DFT results

Ag2Cu7Al3 (Imm2) | PET-MAD-S 1.6 (machine-learned potential) | average volume per atom: 13.1 A^3/atom
δ-Pd2Al3 (P-3m1) | PET-MAD-S 1.6 (machine-learned potential) | average volume per atom: 15.9 A^3/atom
Cu2CdSiTe4 (Pmn2_1, #31) | DFT-PBEsol | average volume per atom: 27.4 A^3/atom
Y2Ge2O7 (C2/m, #12) | AM05 | average volume per atom: 14.2 A^3/atom; vs observed: Y2Ge2O7 (P43212): volume 13.01 Å³/atom (295 K, diffraction)
TiNb5Mo4Co2 (I4mm, #107) | r2SCAN+rVV10 | average volume per atom: 15.6 A^3/atom
Sn2SbAsSTe4 (C2/m, #12) | rev-vdW-DF2 | average volume per atom: 29.6 A^3/atom
Sr4SiGeO8 (F222) | MACE-MPA-0 (machine-learned potential) | average volume per atom: 16.2 A^3/atom
β-cristobalite SiO2 (I-42d, #122) | PET-OMAD-S (machine-learned potential) | average volume per atom: 15.3 A^3/atom; vs observed: SiO2 (P3121): volume 12.56 Å³/atom (diffraction)
KIrSe2 (R-3m, #166) | DFT-PBEsol | average volume per atom: 22.4 A^3/atom
Y4Ni3RuGa (Cm, #8) | MACE-MPA-0 (machine-learned potential) | average volume per atom: 20.0 A^3/atom
BiSe2 (C2/m, #12) | HSE06+D3 | average volume per atom: 27.9 A^3/atom
AgSnSiSe4 (C2, #5) | DFT (r2SCAN) | average volume per atom: 29.2 A^3/atom